Rb2SiTe2S (C2/m) was studied in HSE06, where its calculated direct band gap equals 1.87 eV.

Within HSE06, YHfO2N (#8) is found to have a calculated direct band gap of 4.46 eV.

MnCrSi2N4 (P21) was studied in r2SCAN+rVV10, where its calculated direct band gap equals 0.64 eV.

vanadyl molybdate (VMoO5) (#40) was studied in HSE06, where its calculated direct band gap equals 2.91 eV. When VMoO5 (P4/n) is measured, the band gap is 1.6 eV (photoacoustic spectroscopy).

Within r2SCAN+U, CsV2O5 (#85) is found to have a calculated direct band gap of 1.81 eV.

cesium silver antimony chloride (Cs2AgSbCl6) (#99) was studied in HSE06, where its calculated direct band gap equals 1.24 eV.

Zn(IO3)2 (P21) was studied in HSE06, where its calculated direct band gap equals 4.73 eV.

Cs6GaSb3 (#11) was studied in HSE06, where its calculated direct band gap equals 1.35 eV.

Within r2SCAN+U, NiFeO(AsO4) (#2) is found to have a calculated direct band gap of 2.26 eV.

Within r2SCAN, NaNO3 (Ccc2) is found to have a calculated direct band gap of 4.06 eV.

KGeCl5 (#83) was studied in HSE06, where its calculated direct band gap equals 2.86 eV.

Within r2SCANh, MgHgF3 (R-3m) is found to have a calculated direct band gap of 3.73 eV, a ρ of 7.54 g/cm³ and a formation energy ΔE_cp relative to the most competing phases of 170 meV/atom.